Task: estimate the PBE result for ordered Hf0.25Ti0.75O2 in C222, No. 21 (remark: doubtful: it includes the strain energy of another functional's geometry).
Answer: formation energy -3.16 eV/atom

Task: estimate the rSCAN result for tetradymite-type Sb2SeTe2 in R-3m (remark: doubtful: it includes the strain energy of another functional's geometry).
Answer: formation energy -0.17 eV/atom

Q: What does PET-MAD-S 1.6 (machine-learned potential) give for WMo6C7 in P-6m2?
A: The formation energy is -0.20 eV/atom.

Task: estimate the PW91 result for ordered K0.5Na0.5I in R-3m, No. 166 (remark: doubtful: it includes the strain energy of another functional's geometry).
Answer: formation energy -1.65 eV/atom

Task: estimate the SevenNet-0 (machine-learned potential) result for CdI2-type platinum diselenide (remark: doubtful: it includes the strain energy of another functional's geometry).
Answer: formation energy -0.36 eV/atom

Task: estimate the PET-MAD-S 1.6 (machine-learned potential) result for Au2Ag7In2Sn in Amm2, No. 38.
Answer: formation energy 0.04 eV/atom

Q: What does r²SCAN+SOC give for Hf3TiSe8 in C2/m (remark: doubtful: it includes the strain energy of another functional's geometry)?
A: The formation energy is -1.46 eV/atom.

Task: estimate the PBEsol result for zinc indium selenide in Aem2, No. 39.
Answer: formation energy -0.55 eV/atom

Measurements on HfSiO4 (I41/amd) find a formation enthalpy of -2050 kJ/mol (powder, 298 K, drop solution calorimetry).
Task: estimate the r²SCAN result for hafnium orthosilicate in Fmmm, No. 69.
Answer: formation energy -3.24 eV/atom

Q: What does LDA give for Sr2VTaO6 in P4/mmm, No. 123 (remark: doubtful: it includes the strain energy of another functional's geometry)?
A: The formation energy is -3.35 eV/atom.

Q: What does optB88-vdW give for Li2In5Ag in I4/mmm, No. 139 (remark: doubtful: it includes the strain energy of another functional's geometry)?
A: The formation energy is -0.13 eV/atom.

Task: estimate the PBEsol result for Ca2HfZrTe6 in P2_1/c, No. 14.
Answer: formation energy -1.08 eV/atom

Task: estimate the PW91 result for Ga5PAs2Sb2 in R3m, No. 160 (remark: doubtful: it includes the strain energy of another functional's geometry).
Answer: formation energy -0.23 eV/atom

Task: estimate the PBEsol result for Ga3SbS4 in I4/mmm.
Answer: formation energy -0.36 eV/atom

Task: estimate the PBEsol result for Hg2Al3InSe8 in C2, No. 5.
Answer: formation energy -0.61 eV/atom

Q: What does PET-OMat-S+D3(BJ) (machine-learned potential) give for ordered Sc0.75Al0.25N in R-3m, No. 166?
A: The formation energy is -1.91 eV/atom.

Q: What does SCAN give for ordered GaAs0.5Sb0.5 in P3m1, No. 156 (remark: doubtful: it includes the strain energy of another functional's geometry)?
A: The formation energy is -0.22 eV/atom.

When InSb (F-43m) is measured, the formation enthalpy is -7.44 kcal/mol (298 K).
Q: What does r²SCAN give for zinc-blende InSb in F-43m (remark: doubtful: it includes the strain energy of another functional's geometry)?
A: The formation energy is -0.23 eV/atom.

Task: estimate the PBE result for TaTiSi2 in Cmmm (remark: doubtful: it includes the strain energy of another functional's geometry).
Answer: formation energy -0.35 eV/atom

Q: What does PBE give for TiNbMo2 in Imm2, No. 44 (remark: doubtful: it includes the strain energy of another functional's geometry)?
A: The formation energy is -0.11 eV/atom.

Task: estimate the MACE-MPA-0 (machine-learned potential) result for BeZnO2 in Pmn2_1, No. 31.
Answer: formation energy -2.13 eV/atom

Q: What does r²SCAN give for Ti7C3N4 in R3m, No. 160?
A: The formation energy is -1.59 eV/atom.

Task: estimate the LDA result for ordered Sn0.25Ge0.375Si0.375 in P3m1, No. 156.
Answer: formation energy 0.10 eV/atom

Q: What does PBE give for Sr-122 in I4/mmm, No. 139 (remark: doubtful)?
A: The formation energy is -0.52 eV/atom.

Q: What does PBEsol give for MgGe3O4 in P21/m?
A: The formation energy is -1.51 eV/atom.

As measured, SnO2 (P42/mnm) has a formation enthalpy of -580.9 kJ/mol (298 K, Barin thermochemical tables).
Q: What does SevenNet-0 (machine-learned potential) give for alpha-PbO2-type stannic oxide?
A: The formation energy is -1.67 eV/atom.

Q: What does r²SCAN give for a two-dimensional (2D) nanosheet of Y3I2Cl?
A: The formation energy is -1.34 eV/atom.

Q: What does PBEsol give for ordered In0.8Al0.2As in I-4m2, No. 119?
A: The formation energy is -0.23 eV/atom.

Task: estimate the PBE result for Ge2N2O in Cmc2_1, No. 36 (remark: doubtful: it includes the strain energy of another functional's geometry).
Answer: formation energy -0.47 eV/atom

When LiNbO3 (hexagonal, R3c) is measured, the formation enthalpy is -1365.2 kJ/mol (298 K).
Q: What does r²SCAN give for LN in C2/c, No. 15?
A: The formation energy is -2.74 eV/atom.

Q: What does LDA give for ordered NiGe0.5Si0.5 in Pmc2_1, No. 26 (remark: doubtful: it includes the strain energy of another functional's geometry)?
A: The formation energy is -0.46 eV/atom.

Q: What does SevenNet-l3i5 (machine-learned potential) give for Ba3Sr2CdO6 in Pmmm, No. 47?
A: The formation energy is -2.24 eV/atom.